Calculated properties

compound, space group, case, functional, remark, result, measured
Lu2GaAl2N5, I-4m2, -, PET-OMAD-S+D3(BJ) (machine-learned potential), -, bulk modulus 164 GPa, -
ZrSn2S5Se, P3m1, -, PET-OMat-S+D3(BJ) (machine-learned potential), -, volume 22.9 Å³ per atom, -
HfTaNbIr, F-43m, -, SevenNet-l3i5 (machine-learned potential), -, lowest optical phonon at the zone centre (negative if imaginary) 52.55 cm⁻¹, -
ordered Cd0.25Hg0.75Te, I-42m, -, MS2, doubtful: it includes the strain energy of another functional's geometry, energy of formation -0.22 eV per atom, -
ordered AgAl0.5Ga0.5SeTe, C2, -, HSE06, -, mean distance from the Al site to its 4 nearest neighbours 2.515 Å, -
chromium phosphide (CrP), I41md, lattice fixed to that of VP, PBEsol+SOC, -, "density of states within about 0.2 eV of the Fermi level 0.911 states/eV per atom; largest spin moment on one atom 0.490 μB; largest orbital moment on one atom, in size 0.001 μB", -
3R β-CuCNS, -, -, PBEsol, without LO-TO splitting, top optical phonon 2162 cm⁻¹, "highest zone-centre phonon 2173 cm⁻¹ (3-layer polytype, powder, Raman)"
Na2SrPbI6, R3, -, r2SCAN, without LO-TO splitting, top optical phonon 140 cm⁻¹, -
In2SSe2, Cc, -, PBEsol, -, volume 27.9 Å³ per atom, -
KTlInTaSe4, I222, -, WC, -, energy of formation -0.68 eV per atom, -
WC-type NbN, P-6m2, "-3% uniaxial strain along [11-20], other dimensions held", PET-OMat-S (machine-learned potential), without LO-TO splitting, top optical phonon 563 cm⁻¹, -
Nb2Mo4IrGa, Pm, -, PET-OMAD-S (machine-learned potential), -, shear modulus (Hill average) 99.11 GPa; Young's modulus (Hill average) 259.3 GPa; Poisson's ratio (Hill average) 0.308; longitudinal speed of sound in a polycrystal 5.667 km/s; transverse speed of sound in a polycrystal 2.985 km/s; elastic Debye temperature 398.4 K, -